Simulation summary

- Pb4Zn2SeTe5 in #6, under biaxial strain of -2.4% in the (010) plane: HSE06@PBE computed band-gap energy 0.96 eV
- CdSn3Zn2O6 in #99: r2SCAN+rVV10 computed band-gap energy 0.00 eV
- AuAlO2 in #123: GGA-PBE computed band-gap energy 0.00 eV
- moschelite (HgI), +1.5% [100] uniaxial strain, lateral dimensions fixed: BLYP+D3(BJ) computed band-gap energy 0.37 eV; vs experiment: HgI (I4/mmm): band gap 2.37 eV (at 300 K, by optical absorption, on a single crystal)